compound	space group	case	method	remark	result	lab value
InAgIrMg(1 1 0) surface	F-43m	t_film = 4.6 Å	r²SCAN	-	density of states within about 0.2 eV of the Fermi level 0.512 states/eV per atom	-
Ag3ScCa2	P4/mmm	point defect Sc(i)^0, 24-atom simulation cell	r2SCAN+D3(BJ)	-	density of states within about 0.4 eV of the Fermi level 0.679 states/eV per atom	-
ordered CoGa0.25Al0.75	Pmmm	point defect V(Co)^0 (next to 4 Al and 4 Ga), 32-atom simulation cell	GGA-PBEsol	-	density of states within about 0.4 eV of the Fermi level 0.456 states/eV per atom	-
Ga3In3P5As	Pm	point defect Si(Ga) (site 1 of 3), site fraction 1/6	MS-PBEl	-	theoretical widest gap near the Fermi level 0.481 eV; theoretical gap between filled and empty levels 0.000 eV	-
TaZr2Si2(1 0 0) surface	P4/mbm	t_film = 13.7 Å	r²SCAN	-	surface energy 2.71 J/m²	-
Ir2YP2(1 0 0) surface	P4/nmm	t_film = 8.2 Å	DFT-LDA	doubtful: it includes the strain energy of another functional's geometry	surface energy 1.59 J/m²	-
GaAgSe2	C2/m	-	GGA-PBEsol	-	volume 19.6 Å³ per atom	GaAgSe2 (I-42d): volume 24.42 Å³/atom (diffraction)
CuV3(1 0 0) surface	Cmmm	t_film = 9.2 Å	r²SCAN	-	mean distance to the nearest neighbour 2.431 Å; distance between the film's outermost nuclei 7.609 Å; shortest distance between two atoms 2.407 Å	-
Ca2MgMoO6	Fm-3m	-	HSE	-	formation energy -2.63 eV per atom	-
ordered In0.25Ga0.75P0.25As0.75(11-20) surface	R3m	t_film = 10.1 Å	HSEsol+SOC	-	theoretical smallest direct gap 1.584 eV	-
SnW2NbS8	P3m1	point defect Cr(W) (site 2 of 2), site fraction 1/6	r²SCAN	-	spin polarisation near the Fermi level -29.21 %; largest spin moment on one atom 1.754 μB	-
Cr8Co	I4/mmm	neutral N interstitial, 27-atom cell, Co-rich	r²SCAN	doubtful	formation energy -0.35 eV	-
B2 VRu	Pm-3m	Cu substituting for V, 6.25% Cu	HSE	-	density of states within about 0.4 eV of the Fermi level 0.839 states/eV per atom	-
La4Mg3	Cmmm	point defect V(Mg)^0 (site 2 of 2), Mg-rich environment, 28 atoms per supercell	rMS-RPBEl	doubtful: it includes the strain energy of another functional's geometry	formation energy 0.94 eV	-
WSiC2	R3m	point defect Ge(C) (site 3 of 8), 3.12% Ge substitution	optB88-vdW	doubtful: the cells may differ in a second way, such as a distortion that only some of them made, so their differences needn't come from the stated change	density of states within about 0.4 eV of the Fermi level 0.283 states/eV per atom	-
Ga4NiRu2La	R-3m	-	SevenNet-l3i5 (machine-learned potential)	without LO-TO splitting	highest zone-center phonon frequency 265 cm⁻¹	-